DFT results

We ran r2SCAN meta-GGA on La$_2$TcO$_6$ (space group No. 14) and found that its volume is 14.8 Å³/atom.
We ran r²SCAN+U+rVV10 on CsAgCo$_2$Cl$_8$ (space group No. 1) and found that its volume is 26.1 Å³/atom.
When ZrPd$_3$Au$_4$ (space group No. 71) is calculated with r2SCAN meta-GGA, the volume is 16.8 Å³/atom.
When TaFe$_3$ (space group No. 225) is calculated with r2SCAN meta-GGA, the volume is 12.9 Å³/atom.
We ran r2SCAN meta-GGA on Ti$_3$CBi (space group No. 63) and found that its volume is 16.2 Å³/atom.
When Cu$_{17}$Mg$_7$O$_{24}$ (space group No. 25) is calculated with r2SCAN meta-GGA, the volume is 10.0 Å³/atom.
When Rb2U3Se8 (space group C2/m) is calculated with r²SCAN+rVV10, the volume is 35.7 Å³/atom.
We ran r2SCAN meta-GGA on ScPO$_4$ (scandium orthophosphate) (space group No. 186) and found that its volume is 21.7 Å³/atom. When ScPO4 (I41/amd) is measured, the volume is 10.43 Å³/atom (diffraction).
When C$_7$H$_6$ClNS (space group No. 14) is calculated with r²SCAN+rVV10, the volume is 11.6 Å³/atom.
When MgSnSb2 (space group I-42d) is calculated with r²SCAN+rVV10, the volume is 34.3 Å³/atom.
We ran r2SCAN meta-GGA on Y$_2$CoZn$_{16}$ (space group No. 160) and found that its volume is 15.3 Å³/atom.
When Ca$_2$Rh$_5$B$_2$Bi (space group No. 127) is calculated with r2SCAN meta-GGA, the volume is 15.1 Å³/atom.
When K3Mn2Br3Cl4 (space group Immm) is calculated with r²SCAN+U+rVV10, the volume is 28.6 Å³/atom.
When Gd$_3$NbO$_7$ (space group No. 7) is calculated with r2SCAN meta-GGA, the volume is 14.1 Å³/atom.
We ran r²SCAN+U+rVV10 on RbBiCrI6 (space group C2) and found that its volume is 44.1 Å³/atom.
We ran r²SCAN+U+rVV10 on Tl2MnBr4Cl2 (space group I4/mmm) and found that its volume is 27.6 Å³/atom.